copper niobium oxide (Cu₃Nb₂O₈) (P-1, no. 2) / r2SCAN+U / theoretical min. direct gap 1.91 eV; vs observed: Cu3Nb2O8 (P-1): band gap = 2.5 eV (film, 145 nm, 295 K, UV-vis absorption edge)
magnesium beryllium telluride (MgBe₄Te₅) (P3m1, no. 156) / r2SCAN+rVV10 / shear modulus G 31 GPa / Young's modulus 77 GPa
tungsten silicide (W₃Si₄) (I4/mmm, no. 139) / r2SCAN+rVV10 / shear modulus G 195 GPa / Young's modulus 465 GPa
La₃Pt₂Zn₃ intermetallic (Cmcm, no. 63), (041) slab / r2SCAN / WF 3.1 eV
BiMoO4 (Pnna) / r2SCAN (remark: the magnetic order is undecided) / magnetization M 0.2 μB per atom
rock-salt RbCl (Fm-3m) / r2SCAN+rVV10 / cell volume per atom 35 A^3/atom; vs observed: volume = 35.60 Å³/atom (diffraction)
PmPd₂Au₄ intermetallic (I4/mmm, no. 139) / r2SCAN / shear modulus G 36 GPa / Young's modulus 100 GPa
strontium hafnium titanium oxide (Sr₄Hf₃TiO₁₂) (P-1, no. 2) / r2SCAN / magnetization M 0.0 μB per atom
neodymium rhodium silicide (NdRh₂Si₂) (I4/mmm, no. 139) / r2SCAN (remark: 4f moments left out) / magnetization M 0.0 μB per atom
Na2LaIO6 (R-3) / HSE06 / theoretical band gap Eg 4.7 eV
FeSi-type OsSi / r2SCAN / volumetric mass density 13.46 g/cc / E_compound − E_competing phases -2 meV/atom / cohesive energy 6.77 eV per atom; vs observed: density = 13.71 g/cm³ (FeSi type)
FeCoAl intermetallic (P3m1, no. 156) / r2SCAN / volumetric mass density 6.76 g/cc / E_compound − E_competing phases 81 meV/atom / cohesive energy 4.62 eV per atom / electronic density of states at the Fermi level N(EF) 0.58 per eV per atom
barium zinc antimonide (Ba₂ZnSb₂) (Ibam, no. 72) / the study of doping limits (r2SCAN, against HSE06's band edges) / E_CBM − E_pin for n-type doping 0.071 eV / VBM-referenced Fermi energy at the hole-doping limit -0.34 eV
α-ThSiO₄ / HSE06 / cell volume per atom 13 A^3/atom; vs observed: volume = 13.45 Å³/atom (diffraction)
Ge1 O8 Ru3 (Immm, no. 71) / PBEsol / shear modulus G 108 GPa / Young's modulus 286 GPa
I1 La1 Te1(001) (Pmmn, no. 59) / r2SCAN / surface formation energy 0.0 J m-2